Simulation summary

cubic CoVSi in F-43m; WC; calculated smallest direct gap 1.027 eV
hexagonal Al$_4$SbPS$_3$ in P-6m2; r2SCAN; volume 20.7 Å³ per atom
Sr2RhO2S2 in Imm2; PBE; volume 18.7 Å³ per atom
Ge2Sb2Te5 in Cm, +2.4% uniaxial strain along [010]; SevenNet-0 (machine-learned potential); volume 33.5 Å³ per atom
monoclinic ZrGeSiO$_6$ in P2; PBEsol (remark: doubtful: it includes the strain energy of another functional's geometry); formation energy -2.47 eV per atom
HfZrO4 in P-4m2; PBEsol; lowest optical phonon at the zone centre (negative if imaginary) 92.30 cm⁻¹
rhombohedral CrMo$_2$N$_3$ in R32; PBE (remark: doubtful: it includes the strain energy of another functional's geometry); energy relative to the R-3 order 8.462 meV/atom
MnBr2 in C2/m, +1.6% biaxial strain in the (001) plane; MS2; net magnetic moment 0.00 μB per atom
SnGe2N4 in Imma, -0.75% biaxial strain in the (001) plane; HSE06@PBE; calculated smallest direct gap 1.671 eV
trigonal ordered In$_{0.5}$Ga$_{0.5}$P in P3m1, -1.6% (0001) biaxial strain; AM05; calculated smallest direct gap 0.578 eV [experimental value: unstrained In0.5Ga0.5P (alloy, F-43m): band gap 1.9 eV (298 K, direct, random alloy (disordered Ga/In))]
orthorhombic Nb$_6$W in Fmmm, +2.4% [100] uniaxial strain, lateral dimensions fixed; PBEsol; density of states within about 0.2 eV of the Fermi level 1.214 states/eV per atom; energy relative to the unstrained cell 7.854 meV/atom; uniaxial stress, positive in tension 6.827 GPa
h-MgO in P63/mmc; PBE0@PBE; calculated smallest direct gap 5.709 eV [experimental value: MgO (rock-salt, Fm-3m): band gap 7.8 eV (approximate)]
orthorhombic TiSnBa$_2$O$_6$ in Amm2, +3% uniaxial strain parallel to [010]; PBEsol; longest distance from Ba to its first shell of neighbours 3.007 Å; mean transverse strain -0.492 %
tetragonal Ga$_2$S$_2$Te in I4$_1$md, -3.6% (001) biaxial strain; PBEsol; hole mass (harmonic mean over directions) 0.425 m_e; energy relative to the unstrained cell 14.88 meV/atom; mean in-plane stress, positive in tension -2.637 GPa
MgAl2SnO6 in R32, at 8 GPa; r2SCAN; mean electron effective mass 0.38 electron masses
MoSb2 in Pnnm, +0.8% biaxial strain in the (001) plane; PBEsol; energy relative to the unstrained cell 2.515 meV/atom
Sc2Fe2N3Cl3 in P-6m2; revPBE (remark: not the ground state); net magnetic moment 0.70 μB per atom
GaSe, two-dimensional structure, using the GaS cell parameters; PBEsol; mean distance to the nearest neighbour 2.413 Å; height between the outermost atoms 4.937 Å; mean distance from the Se site to its 3 nearest neighbours 2.413 Å
tetragonal LaGeGa in I-4m2, using the LaGeSi cell parameters; r2SCAN+SOC; density of states within about 0.2 eV of the Fermi level 0.363 states/eV per atom
tetragonal TiZrMg$_2$O$_6$ in P4/mmm; rigid-ion Morse (force field); volume 12.7 Å³ per atom
trigonal AgRbI$_2$ in P-3m1; PBEsol (remark: without LO-TO splitting); highest zone-center phonon frequency 97 cm⁻¹
orthorhombic Al$_2$NbTi in Pmmm; PBEsol; density of states within about 0.2 eV of the Fermi level 0.658 states/eV per atom; mean Fermi velocity 3.853 10⁵ m/s
RuNiCu in P3m1; SevenNet-0 (machine-learned potential); formation energy 0.15 eV per atom
trigonal ordered Sn$_{0.5}$Ge$_{0.5}$ in P3m1; GFN1-xTB (tight binding); volume 28.5 Å³ per atom
Ta2NbMoC4 in Cm, +1.6% biaxial strain in the (001) plane; PBE; calculated band gap 0.00 eV
zinc-blende GaP in F-43m, +1.6% biaxial strain in the (001) plane; MACE-MPA-0 (machine-learned potential); volume 21.2 Å³ per atom [experimental value: unstrained GaP (F-43m): volume 20.24 Å³/atom (diffraction)]
cubic YSc$_3$N in Pm-3m; r2SCAN; density of states within about 0.2 eV of the Fermi level 1.726 states/eV per atom
SrLaGaO4 in I4mm, -1.5% biaxial strain in the (110) plane; PBE+D3; mean electron effective mass 0.68 electron masses
In5Al3N8 in P3m1, on the lattice of Ga5Al3N8; PBEsol; hole mass (harmonic mean over directions) 0.632 m_e
L10 PdZn; r2SCAN; density of states within about 0.2 eV of the Fermi level 0.211 states/eV per atom; mean Fermi velocity 10.97 10⁵ m/s
orthorhombic ordered MgSe$_{0.25}$Te$_{0.75}$ in Pmm2; HSE06@PBE; calculated band gap 2.82 eV
cubic ordered AlSb$_{0.75}$P$_{0.25}$ in P-43m, +2% uniaxial strain parallel to [111]; PBEsol; lattice constant a 6.012 Å; density 3.855 g/cm³; mean distance to the nearest neighbour 2.524 Å; shortest distance from Al to its first shell of neighbours 2.444 Å; longest distance from Al to its first shell of neighbours 2.676 Å; mean transverse strain -0.430 %